Band gap, by material and method

EuHgGeSe4 (Ama2)
- calculated, HSE06: 1.52 eV
- calculated, r²SCAN+rVV10: 0.15 eV
- lab: 1.97 eV (UV-vis-NIR diffuse reflectance)

pyrochlore Cd2Re2O7
- calculated, PBE0: 0.00 eV
- calculated, r²SCAN: 0.00 eV
- calculated, HSE06: 0.00 eV
- lab: 0 eV (pyrochlore, a metal, no gap)

η′-Cu6Sn5
- calculated, LDA: 0.00 eV
- calculated, SG4: 0.00 eV
- calculated, HSE06: 0.00 eV
- lab: 0 eV (metallic, no gap)

L12 YPd3
- calculated, PBEsol: 0.00 eV
- calculated, LDA: 0.00 eV
- calculated, HSE06: 0.00 eV
- lab: 0 eV (a metal, no gap)

U2Pd2In (P4/mbm)
- calculated, SOGGA: 0.00 eV
- calculated, r²SCAN: 0.00 eV
- calculated, PBEsol: 0.00 eV
- lab: 0 eV (a metal, no gap)

Ta4AlC3 (P63/mmc)
- calculated, LDA: 0.00 eV
- calculated, PBEsol: 0.00 eV
- calculated, r²SCAN: 0.00 eV
- lab: 0 eV (β, metallic, no gap)

BN (P63/mmc)
- calculated, GW (G₀W₀@PBE): 5.26 eV
- calculated, LDA: 3.37 eV
- calculated, HSE06: 5.16 eV
- lab: 5.97 eV (hexagonal, bulk)
- lab: 6.4 eV (hexagonal, approximate)

LaBiOSeS (P4/nmm)
- calculated, r²SCAN+rVV10: 0.83 eV
- calculated, r²SCAN: 0.92 eV
- calculated, HSE06: 1.06 eV
- lab: 0.5 eV (polycrystal, diffuse reflectance)

wurtz-kesterite Li2ZnSnSe4
- calculated, HLE17, on the r²SCAN structure: 2.04 eV
- calculated, LDA: 1.52 eV
- calculated, HSE06 with spin-orbit coupling, on the r²SCAN structure: 2.46 eV
- lab: 1.87 eV (monoclinic)
- lab: 2.0 eV (monoclinic)

C2HgN2O2 (Cmce)
- calculated, r²SCAN: 3.98 eV
- calculated, LDA: 3.50 eV
- calculated, GW (G₀W₀@HSE06): 6.47 eV
- lab: 4.4 eV (optical gap, optical measurement)

LaPdSi3 (I4mm)
- calculated, PBE: 0.00 eV
- calculated, r²SCAN: 0.00 eV
- calculated, r²SCAN+rVV10: 0.00 eV
- lab: 0 eV (BaNiSn3 type, a metal, no gap)

Heusler UNi2In
- calculated, r²SCAN: 0.00 eV
- calculated, HSE06: 0.00 eV
- calculated, PBEsol: 0.00 eV
- lab: 0 eV (MnCu2Al type, a metal, no gap)

NbS3-HP
- calculated, r²SCAN+rVV10: 0.00 eV
- calculated, rev-vdW-DF2: 0.00 eV
- lab: 0.38 eV (type II, Peierls (CDW) gap 2Δ, below the Peierls transition, resistivity)

BaPd(SeO3)2 (C2/c)
- calculated, PBEsol: 1.71 eV
- calculated, HSE06: 3.42 eV
- calculated, LDA: 1.54 eV
- lab: 2.15 eV (powder, diffuse reflectance absorption edge)

AuCu3-type UGe3 (Pm-3m)
- calculated, PBE: 0.00 eV
- calculated, r²SCAN+rVV10: 0.00 eV
- calculated, r²SCAN: 0.00 eV
- lab: 0 eV (a metal, no gap)

ZrCuSiAs-type LaZnAsO
- calculated, r²SCAN: 0.88 eV
- calculated, PBEsol: 0.45 eV
- calculated, HSE06: 1.31 eV
- lab: 1.5 eV (tetragonal ZrCuSiAs-type, quoted from earlier work)